[DFT (PBEsol)] Ga5AlP6 [P31m]: volume = 20.2 Å³ per atom
[DFT (PBEsol)] In2AlNP2 [I-4m2]: volume = 20.1 Å³ per atom
[PET-MAD-S 1.6 (machine-learned potential)] TeO3 [R-3c], -0.8% biaxial strain in the (10-10) plane: volume = 11.4 Å³ per atom [measured: unstrained TeO3 (R-3c): volume = 11.27 Å³/atom (diffraction)]
[GFN1-xTB (tight binding)] InAlP2 [P3m1], at 4 GPa: volume = 22.6 Å³ per atom
[DFT (r2SCAN)] ScPdAgZn [Imm2]: volume = 16.6 Å³ per atom
[DFT (r2SCAN)] Sr2SeTe [R-3m]: volume = 34.2 Å³ per atom
[PET-OMAD-S (machine-learned potential)] TiNb [I4/mmm]: volume = 16.9 Å³ per atom
[DFT (r2SCAN)] Ti2TaMoC4 [P2/m]: volume = 10.4 Å³ per atom
[DFT-LDA] HgZn5Se2Te4 [P3m1]: volume = 26.5 Å³ per atom
[PET-MAD-S 1.6 (machine-learned potential)] Sn2PbSiO8 [C2/m]: volume = 11.3 Å³ per atom
[MACE-MPA-0+D3(BJ) (machine-learned potential)] Ag2ZnTiS3Te [Cm]: volume = 23.2 Å³ per atom
[r2SCAN+SOC] HgTl2SnI4 [C2/m]: volume = 39.5 Å³ per atom
[MS-PBEl] HfTe [I41md]: volume = 23.0 Å³ per atom
[HSE06+D3] AgPCO [P21/m]: volume = 20.9 Å³ per atom
[DFT (PBEsol)] RuIn3 [P42/mnm], +0.8% uniaxial strain along [110]: volume = 22.1 Å³ per atom
[PET-MAD-S 1.6 (machine-learned potential)] Cs2TeI3Cl3 [Fmm2]: volume = 40.2 Å³ per atom
[DFT (r2SCAN)] MoNi3Zn2 [P4/mmm]: volume = 12.0 Å³ per atom
[GFN1-xTB (tight binding)] WPtMo2S8 [P-6m2] (remark: doubtful: it relaxed to a cell whose proportions differ from the given one's by over 8%): volume = 17.2 Å³ per atom
[AM05] Cs2KMoCl6 [Fm-3m]: volume = 32.2 Å³ per atom
[DFT (r2SCAN)] LuScB2O6 [R-3]: volume = 10.6 Å³ per atom
[DFT (PBEsol)] Hf5Zn [P-62m]: volume = 20.3 Å³ per atom
[DFT (r2SCAN)] CdZnIn4O8 [R3m], -0.8% (0001) biaxial strain: volume = 13.2 Å³ per atom
[MACE-MPA-0 (machine-learned potential)] ZrRhPtPd [Pmmm]: volume = 16.3 Å³ per atom
[HISS+SOC] TiTeH2 [Cm]: volume = 11.8 Å³ per atom
[DFT (r2SCAN)] AgBGeO4 [I-4]: volume = 11.9 Å³ per atom
[MS-B86bl] AlSiO3 [P-31m]: volume = 11.0 Å³ per atom
[PET-OMat-S (machine-learned potential)] Cs2K2BeBi2 [R3m]: volume = 49.6 Å³ per atom
[PET-OMAD-S (machine-learned potential)] B3AlAsSb3 [P3m1]: volume = 18.9 Å³ per atom
[r2SCAN-L] Y3PdAg2 [P4/mmm], at p = 1.5 GPa: volume = 22.7 Å³ per atom
[rev-vdW-DF2] Pb3GeO8 [R-3]: volume = 12.1 Å³ per atom
[DFT (PBEsol)] Ba2ReH7 [Cm]: volume = 13.9 Å³ per atom
[MEAM (force field)] L10 CoPt [P4/mmm]: volume = 13.5 Å³ per atom [measured: volume = 13.34 Å³/atom (diffraction)]